Computed values

ordered Mg0.5Zn0.5O (Cm), biaxial ε_∥ = -0.8%, (001) plane | DFT (r2SCAN) | calculated electronic band gap 2.38 eV [experiment: Mg0.5Zn0.5O (alloy, P63mc): band gap 4.5 eV (film)]